DFT results

Lu2Mg2O5 (Cmcm) by DFT-HSE06 → calculated Eg 5.6 eV
hexagonal cesium rubidium vanadium fluoride CsRb3V4F12 (#194) by DFT-HSE06 → calculated Eg 3.6 eV
cubic ordered In0.75Ga1.25O3 (#230) by DD-r2SCANH with spin-orbit coupling → calculated Eg 4.4 eV
Sr5V3O13 (P63/m) by DFT-HSE06 → calculated Eg 3.5 eV
orthorhombic InS (#58) by DD-RSH-CAM with spin-orbit coupling → calculated Eg 2.0 eV [experiment: band gap = 2.11 eV (orthorhombic, single crystal, 10 K, optical absorption)]
kumtyubeite (Ca5Si2O8F2) by DFT-HSE06 → calculated Eg 6.5 eV
PrRhTe (F-43m) by r2SCANh (remark: 4f levels left out) → calculated Eg 1.3 eV
tetragonal Zn2SiS4 (#82) by DFT-HSE06 → calculated Eg 3.9 eV
SrGdCuSe3 (Pnma) by DFT-HSE06 → calculated Eg 1.9 eV
monoclinic BaBiO3 (#12) by DFT-HSE06 → calculated Eg 0.9 eV
Mg4Se3S (Pm-3m) by G0W0 with spin-orbit coupling → calculated Eg 3.6 eV
Mg2TeSe (Pmmn) by r2SCAN+rVV10 → calculated Eg 1.7 eV
hexagonal strontium europium tin oxide Sr3EuSn12O16 (#174) by DFT-HSE06 → calculated Eg 1.8 eV
tetragonal intermetallic MnNiAl2 (#123) by DFT-r2SCAN → calculated Eg 0.0 eV
rhombohedral lithium bismuth fluoride LiBiF6 (#148) by HSE06+D3 → calculated Eg 4.9 eV
NiRh2 (P63/mmc) by DFT-r2SCAN → calculated Eg 0.0 eV
rhombohedral thallium erbium zinc sulfide TlErZnS3 (#160) by r2SCAN+rVV10 (remark: 4f levels left out) → calculated Eg 1.7 eV
triclinic yttrium silver manganese fluoride YAg8Mn7F48 (#1) by r2SCAN+U → calculated Eg 0.0 eV
rhombohedral AgSbTe2 (#160) by r2SCAN+rVV10 → calculated Eg 0.5 eV [experiment: AgSbTe2 (alloy, Fm-3m): band gap = 0.3 eV (optical reflectance)]
double perovskite Ba2DyTaO6 (#87) by DD-RSH-CAM (remark: 4f levels left out) → calculated Eg 6.3 eV
orthorhombic barium niobium oxide Ba2Nb2O7 (#74) by DFT-HSE06 → calculated Eg 3.8 eV
orthorhombic Sn2GeS3 (#62) by DFT-HSE06 → calculated Eg 1.2 eV
orthorhombic thallium hafnium oxide Tl2HfO3 (#62) by DFT-r2SCAN → calculated Eg 2.2 eV
rhombohedral intermetallic Ca3La3Cu16Al7 (#160) by DFT-r2SCAN → calculated Eg 0.0 eV